tetragonal Lu2PbO2 in I4/mmm, No. 139
functional: r2SCAN
E_form: -2.74 eV per atom

lanthanum iron garnet (Fe5La3O12)
functional: r2SCAN
largest atomic magnetic moment: 3.84 μB
μ0M: 0.23 T
FM stabilisation energy against the most favourable competing order: -282 meV per magnetic atom

olivine Mg2SiO4
functional: r²SCAN+U
modulus of rigidity: 84 GPa
elastic modulus (E): 208 GPa
lab value: shear modulus 81 GPa (olivine, 298 K), Young's modulus 201 GPa (orthorhombic, polycrystal, 293 K, isotropic average from single-crystal data)

tetragonal AgPd6Ta in P4/mmm, No. 123
functional: r2SCAN
magnetic moment: 0.00 μB/atom

trigonal Bi2AgPt in P-3m1, No. 164
functional: r²SCAN+rVV10
K0: 86 GPa

monoclinic Ir2InO6 in P2_1/m, No. 11, Fe_i
functional: r2SCAN
remark: may include the filling of a band
binding energy Eb of one inserted Fe atom: 0.76 eV

monoclinic SiSeS in P2_1/c, No. 14
functional: HSE06 with spin-orbit coupling
HSE06 direct–fundamental gap difference including SOC: 0.02 eV
decrease in the HSE06 bandgap on including SOC: 0.01 eV

double perovskite WMgCa2O6
functional: HSE06
V/N: 11.6 A^3/atom
lab value: volume 11.60 Å³/atom (293 K, diffraction)